DFT results

With DFT (PBE), we obtain for Ti2SiGe in Pmmm a lattice parameter a of 3.667 Å, a unit cell dimension b of 3.795 Å and a unit-cell parameter c of 4.440 Å.

Calculations on Si incorporated on the Ga sublattice (SiGa) (next to 4 Bi) in orthorhombic Ga5P2Bi3 in No. 44 (doped with 20% silicon) with DFT (PBE) yield a lattice parameter a of 4.337 Å, a unit cell dimension b of 21.65 Å, a unit-cell parameter c of 5.960 Å, a ⟨d⟩ from the doped site to its 4 NNs of 2.722 Å and a relative change in mean atomic volume of 0.657 %.

With PBE+D3(BJ), we obtain for As substituting for S (next to 3 Zr) in ZrMoS4 in P-6m2 (1 in 16) a lattice parameter a of 3.315 Å, a unit-cell parameter c of 12.17 Å, a ⟨d⟩ from the doped site to its 3 NNs of 2.771 Å and a relative change in mean atomic volume of -0.034 %.

Calculations on Cd incorporated on the Al sublattice (CdAl) (site 1 of 4) in monoclinic GaAl4As5 in No. 8 (doped with 8.33% cadmium) with DFT (r2SCAN) yield a lattice parameter a of 13.39 Å, a unit cell dimension b of 4.018 Å, a unit-cell parameter c of 9.867 Å, a ⟨d⟩ from the doped site to its 4 NNs of 2.607 Å and a relative change in mean atomic volume of 1.305 %.

With DFT (PBEsol), we obtain for tetragonal BaNiS2 in No. 129 a lattice parameter a of 4.344 Å and a unit-cell parameter c of 8.782 Å. In experiments on it, a = 4.43, c = 8.893 Å (diffraction).

With DFT (PBEsol), we obtain for VWN2 in P-6m2 a lattice parameter a of 2.789 Å and a unit-cell parameter c of 16.52 Å.

With PBE+D3(BJ), we obtain for trigonal W3MoS2Se6 in No. 156 a lattice parameter a of 3.246 Å and a unit-cell parameter c of 25.22 Å.

Calculations on Cu incorporated on the Ni sublattice (CuNi) in rhombohedral NiO in No. 166 (1 out of 14) with DFT (PBE) yield a lattice parameter a of 2.972 Å, a unit-cell parameter c of 7.232 Å, a ⟨d⟩ from the doped site to its 6 NNs of 2.159 Å and a relative change in mean atomic volume of 0.308 %.